First-principles data

## HfPt2Se2S3Te in Cm
r2SCAN+D3(BJ) results
remark: doubtful
near-Fermi-level density of states (DOS, window half-width ≈ 0.4 eV): 0.149 states/eV per atom

## BiSbSeTe2 in #160, two-dimensional (2D) nanosheet, layer count 1
DFT (LDA) results
remark: doubtful
ionization potential: 5.3 eV

## Pt3Se5S, two-dimensional (2D) nanosheet
hybrid DFT (HSE06) results
remark: doubtful
E_vac − E_CBM: 4.2 eV

## germanium monosulfide (GeS), Br substitutional on S (BrS) in a sheet, substituted fraction x = 1/16
DFT-PBE results
energy of substitution: 0.9 eV

## Au2In3Sn(10-11) surface in #166, d_slab = 8.0 Å
DFT-PBEsol results
surface energy γ: 0.7 J/m^2

## WMoS4 in #164, Re substitutional on Mo (ReMo), substituted fraction x = 1/8
hybrid DFT (HSE06) results
computed energy of the lowest unoccupied state relative to the highest occupied state: 0.000 eV

## aluminum antimonide (AlSb) in #63
PET-OMat-S (machine-learned potential) results
V/N: 25 Å3/atom
measured: AlSb (F-43m): volume = 28.86 Å³/atom (diffraction)

## ZnIn2TeSe3 in #8
DFT-PBE results
remark: doubtful: it includes the strain energy of another functional's geometry
formation energy per atom: -0.5 eV per atom

## Cu3Al2 in #12
DFT-PBEsol results
V/N: 13 Å3/atom

## carbon (C) in #141, neutral interstitial H (H_i), referenced to the elemental phases, 32 atoms per supercell, biaxial ε∥ = -1% in (001)
DFT-PBE results
remark: doubtful: it includes the strain energy of another functional's geometry
E_form: 5.7 eV

## TbYNi4 in #216
DFT-PBEsol results
near-Fermi-level density of states (DOS, window half-width ≈ 0.4 eV): 1.660 states/eV per atom
spin polarization P close to the Fermi level: -59.58 %
max. atomic spin moment ms: 5.782 μB

## copper disulfide (CuS2) in #205, (001) surface plane, d_slab = 8.7 Å
r2SCAN+D4 results
near-Fermi-level density of states (DOS, window half-width ≈ 0.2 eV): 0.594 states/eV per atom

## BaCd2Sb2(11-20) surface in #164, d_slab = 4.9 Å
PBE+D4 results
remark: doubtful: it includes the strain energy of another functional's geometry
surface energy γ: 0.5 J/m^2

## zincblende indium phosphide in #216
DFT (r2SCAN) results
V/N: 26 Å3/atom
measured: volume = 25.27 Å³/atom (diffraction)

## ScAlN2 in P4/mmm, (110) surface, 4.3 Å film
DFT-PBE results
computed band gap Eg: 1.1 eV

## hawleyite (cadmium sulfide)
PBE+D3 results
K0: 60 GPa
measured: CdS (hexagonal, P63mc): bulk modulus = 59 GPa (polycrystal, 293 K)